Simulation summary

| Compound | Space group | Case | Functional | Remark | Result | lab value |
|---|---|---|---|---|---|---|
| Sn2ZrPtS8 | - | sheet | GGA-PBEsol | doubtful | hole eff. mass (directional harmonic avg.) 0.897 m₀ | - |
| alpha-SnO | P4/nmm | N substituting for O, under +1.2% of biaxial strain in the (001) plane, 12.5% N | PBE+D3(BJ) | - | DOS within ~0.4 eV of EF 0.134 states/eV per atom | - |
| tetragonal AlCo2Nb(110) | P4/mmm, #123 | t_film = 3.9 Å | r²SCAN | - | surface energy σ 2.32 J m⁻² | - |
| rhombohedral GaInSe2 | R3m, #160 | 2D sheet, 1 monolayer | revPBE+D3(BJ) | doubtful | ionization energy 5.78 eV | - |
| rutile GeO2 | P42/mnm | (100) surface, 13.3 Å film | rSCAN | - | ionization energy 8.87 eV | - |
| rhombohedral Al2Zn3S6 | R3, #146 | substitutional Ga impurity at the Zn site, site fraction 1/9 | GGA-PBEsol | - | unit-cell parameter a 6.519 Å; lattice constant c 18.32 Å; average distance from the dopant site to its 4 nearest neighbors 2.439 Å; volume change per atom 1.262 % | - |
| M'-TaYO4(010) | P2/c, #13 | t_film = 10.8 Å | AM05 | - | computed direct gap Eg,dir 4.179 eV | bulk TaYO4 (C2/c): optical gap = 5.0 eV (single crystal, absorption edge from Tauc plots of polarized transmittance) |
| Al5GaP3As3 | Cm | - | PBEsol+D3 | doubtful | me* 0.32 m₀ | - |
| orthorhombic NiPtSi2 | Pmc21, #26 | substitutional Cu impurity at the Ni site, site fraction 1/8 | GGA-PBE | - | substitution energy 1.35 eV | - |
| tetragonal WSi2 | - | - | r2SCAN+rVV10 | - | DOS within ~0.4 eV of EF 0.105 states/eV per atom | - |
| rhombohedral ZnHgSSe | R3m, #160 | neutral missing S atom, 28-site supercell | GGA-PBE | - | mean outward relaxation of the nearest neighbours around the defect -0.328 Å; largest displacement magnitude among host-lattice atoms 0.651 Å | - |
| SiO2 | I-4m2 | - | GGA-PBE | - | computed largest Eg near the Fermi energy 5.717 eV; computed energy of the lowest unoccupied state relative to the highest occupied state 5.717 eV | SiO2 (quartz, P3121): band gap = 9.0 eV (approximate) |
| hexagonal MoWN2(11-20) | P-6m2, #187 | t_film = 7.1 Å | GGA-PBE | - | E_vac − EF 4.45 eV | - |
| In4GaP5 | R3m | - | r²SCAN | doubtful: it includes the strain energy of another functional's geometry | formation energy -0.38 eV per atom | - |
| chalcopyrite InCuTe2(110) | - | t_film = 8.9 Å | PBEsol+D3 | - | ionization energy 4.65 eV | - |
| face-centered cubic Sn(110) | - | t_film = 8.5 Å | DFT-LDA | - | DOS within ~0.2 eV of EF 0.606 states/eV per atom | - |
| rhombohedral Ge2SiN4 | R3m, #160 | substitutional Cr impurity at the Ge site (4-fold site), site fraction 1/8 | HSEsol | - | computed largest Eg near the Fermi energy 2.024 eV; computed energy of the lowest unoccupied state relative to the highest occupied state 2.024 eV; total spin moment ms of the cell 2 Bohr magnetons; maximum site-projected spin moment 1.959 Bohr magnetons | - |
| rock-salt PbSe | Fm-3m | (110) surface, 8.6 Å film | r2SCAN+rVV10 | - | ionization energy 4.83 eV | - |
| rhombohedral Sc4O3S3 | R32, #155 | neutral missing O atom, 30-site supercell | PBE0 | doubtful | computed largest Eg near the Fermi energy 1.682 eV | - |
| TiNbCN | R3m | neutral Nb-on-Ti antisite, 28-atom cell, from the pure elements | r²SCAN | - | defect formation energy 1.14 eV | - |
| MnP-type CrP | - | - | SevenNet-l3i5 (machine-learned potential) | - | formation energy -0.61 eV per atom | formation enthalpy = -106.7 kJ/mol (298 K) |
| MnP-type NiSi | Pnma | (001) surface, 8.3 Å film | GGA-PBE | - | E_vac − EF 4.43 eV | NiSi (Pnma): work function = 4.82 eV |
| chalcopyrite InCuS2(110) | - | t_film = 5.9 Å | GGA-PBE | - | mean nearest-neighbour distance 2.303 Å; distance between the top and bottom atomic planes of the slab 4.286 Å; minimum interatomic distance 2.224 Å | - |
| rhombohedral Zn5Cd2O7 | R3m, #160 | neutral missing Zn atom (site 2 of 5), 42-site supercell, all Δμ = 0 relative to the elemental phases | r²SCAN | doubtful: it includes the strain energy of another functional's geometry | defect formation energy 6.13 eV | - |